DFT results

We ran r²SCAN on the Sr-Au-Ga compound Sr4AuGa3 (Pmm2, no. 25) and found that its formation enthalpy is -0.54 eV atom⁻¹. When rubidium yttrium thorium sulfide (Rb3Y2ThS6) (C2/m, no. 12) is calculated with r2SCAN+rVV10, the average volume of rubidium atoms by Bader partitioning is 27.1 Å^3, the average volume of yttrium atoms by Bader partitioning is 15.1 Å^3, the average volume of thorium atoms by Bader partitioning is 21.6 Å^3 and the average volume of sulfur atoms by Bader partitioning is 32.5 Å^3. We ran r2SCAN+U on cesium cerium fluoride (CsCeF4) (Pnma, no. 62) and found that its formation enthalpy is -3.97 eV atom⁻¹. When zirconium osmium palladium antimonide (Zr2OsPdSb2) (I-42d, no. 122) is calculated with r²SCAN, the hole effective mass in the ab plane is 1.0 m0 and the mh* along c is 3.6 m0. We ran r2SCAN+U on potassium manganese trichloride (Pnma, no. 62) and found that its CBM effective mass is 1.30 m0. We ran r²SCAN on barium gadolinium protactinium oxide (Ba2GdPaO6) (Fm-3m, no. 225) and found that its site-averaged Gd spin moment (incl. induced contributions) is 7 μB. When the Sr-Pd-Sn compound Sr4Pd3Sn (Pmm2, no. 25) is calculated with r²SCAN, the tin electric field gradient (Vzz) is 8.16 ×10²¹ V/m² and the EFG asymmetry parameter η at the Sn site is 0.82. We ran r2SCAN+rVV10 on francium thallium chloride (FrTl3Cl4) (Cmmm, no. 65) and found that its a-axis hole effective mass is 1.2 m0, its mh* along c is 1.2 m0 and its mh* along b is 1.8 m0. When C7H8MnN4O3 (P-1, no. 2) is calculated with r2SCAN+rVV10, the mean atomic volume is 9.3 Å^3/atom. As measured, it has a volume of 9.91 Å³/atom (293 K, diffraction). When rubidium thallium arsenide (Rb3Tl3As2) (Cmcm, no. 63) is calculated with r2SCAN+rVV10, the free-carrier plasma frequency is 0.97 eV, the root-mean-square Fermi velocity is 2.14 ×10⁵ m/s, the product of resistivity and mean free path is 131 ×10⁻¹⁶ Ω m², the minimum plasma frequency is 0.64 eV, the max. plasma freq. is 1.24 eV and the ρλ along the most favorable axis is 97.5 ×10⁻¹⁶ Ω m². When SrAsO3 (P1, no. 1) is calculated with r²SCAN, the formation enthalpy is -2.26 eV atom⁻¹. When barium calcium copper fluoride (Ba2CaCu3F14) (C2/c, no. 15) is calculated with r²SCAN, the shortest Cu–F distance is 1.87 Å, the shortest Ca–F distance is 2.26 Å and the shortest Ba–F distance is 2.64 Å. We ran r2SCAN+rVV10 on sodium barium bismuth arsenide (Na3Ba3BiAs2) (P-62m, no. 189) and found that its bulk modulus is 31.6 GPa. We ran r²SCAN on Au5In4 (C2/m) and found that its interband imaginary permittivity ε″ at 3 eV is 9.6 and its interband imaginary permittivity ε″ at 5 eV is 4.2. We ran r²SCAN on Ta2VB6 (P6/mmm) and found that its shortest B–B bond length is 1.77 Å, its shortest V–B distance is 2.31 Å and its shortest Ta–B distance is 2.42 Å. We ran r2SCAN+rVV10 on Ag2PtBr5 (Cmcm) and found that its density of states at the Fermi energy including spin-orbit interaction is 0.06 per eV per atom. When BaSc2(P2O7)2 (P-1, no. 2) is calculated with HSE06, the theoretical Eg is 7.14 eV. We ran r²SCAN on PuNi3-type YNi3 and found that its average Y Bader charge is 1.58 e and its average Ni Bader charge is -0.53 e. When YRhPdZn (F-43m) is calculated with r²SCAN, the interband imaginary permittivity ε″ at 3 eV is 9.4 and the interband imaginary permittivity ε″ at 5 eV is 6.3. When lithium rhodium phosphide (LiRhP) (P4/nmm, no. 129) is calculated with r²SCAN, the wavelength at the reflectance minimum is 720 nm and the reflectance at the dip minimum is 26 %. When Cs(UO2)2(C2O4)2(OH)·H2O (P21/m, no. 11) is calculated with r2SCAN+U, the cesium electric field gradient (Vzz) is 3.38 ×10²¹ V/m², the EFG asymmetry parameter η at the Cs site is 0.38, the size of the Cs NMR quadrupolar coupling CQ is 0.281 MHz, the highest nuclear quadrupole resonance frequency of cesium is 0.059 MHz, the uranium electric field gradient (Vzz) is 110 ×10²¹ V/m² and the EFG asymmetry parameter η at the U site is 0.04. We ran r²SCAN on scandium vanadium ruthenium boride (Sc3V3Ru10B4) (Amm2, no. 38) and found that its average volume of scandium atoms by Bader partitioning is 9.7 Å^3, its average volume of vanadium atoms by Bader partitioning is 9.5 Å^3, its average volume of ruthenium atoms by Bader partitioning is 16.7 Å^3 and its average volume of boron atoms by Bader partitioning is 7.6 Å^3. When NiSbSe (Pmn21, no. 31) is calculated with r²SCAN, the total magnetic moment per atom is 0.09 μB per atom. We ran r2SCAN+rVV10 on rubidium gold telluride (RbAuTe) (Pmma, no. 51) and found that its Pugh's ductility index (B/G) is 1.99, its compressional wave velocity is 2.22 km s⁻¹, its transverse wave speed cT is 1.22 km s⁻¹, its Debye velocity is 1.35 km s⁻¹, its θ_Debye is 123 K and its minimum lattice thermal conductivity κ_min is 0.24 W m-1 K-1.